Computed values

compound & symmetry & case & method & remark & calculated energy gap [eV] & experimental value \\
\hline
orthorhombic BaI2 & Pnma & - & PBE0 & - & 5.17 & - \\
SnGe$_{2}$Se$_{2}$Te & P3m1 & uniaxial [11-20] strain of +0.75% & r2SCAN & - & 0.47 & - \\
Pb$_{2}$SiGeN$_{4}$ & P3m1 & biaxially strained by +2% in the (0001) plane & LDA & - & 0.42 & - \\
InBr & Cmcm & uniaxial [100] strain of -2% & HSE06@PBE & - & 1.56 & InBr (Cmcm): band gap 2.13 eV (an indirect exciton gap, at 2 K, by wavelength-modulated absorption, on a single crystal) \\
Ga6AlP2As5 & Cm & +1% uniaxial strain along [100], other dimensions held & HSE06@PBE & doubtful: the k-mesh, or the interpolation on it, may be too coarse & 1.38 & - \\
Mn3S2Se & I-4m2 & no spin & LDA & - & 0.00 & - \\
NaScSe2O6 & Pnma & - & PBEsol & - & 3.81 & optical gap 5.5 eV (298 K, UV-vis diffuse reflectance) \\
Mn$_{2}$BiCl & P4mm & - & RPBE & - & 0.00 & - \\
RbNbO$_{3}$ & Pm & at the lattice parameters of KNbO$_{3}$ & GW (G0W0@PBE) & - & 3.12 & - \\
MgB2F8 & P-3m1 & - & HSE06 & - & 10.46 & - \\
NaLaSn2O6 & Fm-3m & at 12 GPa & vdW-DF-cx & - & 2.27 & - \\
ZrS$_{2}$ & P2$_{1}$/c & biaxially strained by -1.6% in the (010) plane & PBEsol & - & 0.37 & unstrained ZrS2 (phase not stated): band gap 1.68 eV (indirect) \\